* Sc1 Se1 in P-3m1, No. 164, ε_biax = +1% in the (0001) plane: LDA density of states within about 0.4 eV of the Fermi level 0.472 states/eV per atom
* ZnZrH6 in R-3m: PBE (remark: doubtful: it includes the strain energy of another functional's geometry) formation energy -0.01 eV per atom
* Se1 Zn1 in R3m, No. 160, ε_biax = +0.5% in the (0001) plane: PBEsol volume 22.6 Å³ per atom; vs measured: unstrained Se1 Zn1 (F-43m): volume 22.55 Å³/atom (diffraction)
* SiO2 in P3121, at 5 GPa: PET-OMAD-S+D3(BJ) (machine-learned potential) enthalpy relative to the P6222 structure -75.00 meV/atom
* Mo3 Ta1 in I4/mmm, No. 139: PBE lattice constant a 4.517 Å, lattice constant c 6.393 Å, density 11.94 g/cm³, mean distance to the nearest neighbour 2.767 Å
* Ga1 In1 Te2 in Pm, No. 6: PET-MAD-S 1.6+D3(BJ) (machine-learned potential) volume 32.7 Å³ per atom
* Ag1 Cu1 O8 Sr4 in C2/m, No. 12: MACE-MPA-0 (machine-learned potential) lowest optical phonon at the zone centre (negative if imaginary) 80.18 cm⁻¹
* C5 Mo1 W4 in Cm, No. 8, [010] axis strained uniaxially by -2%: PBEsol volume 10.1 Å³ per atom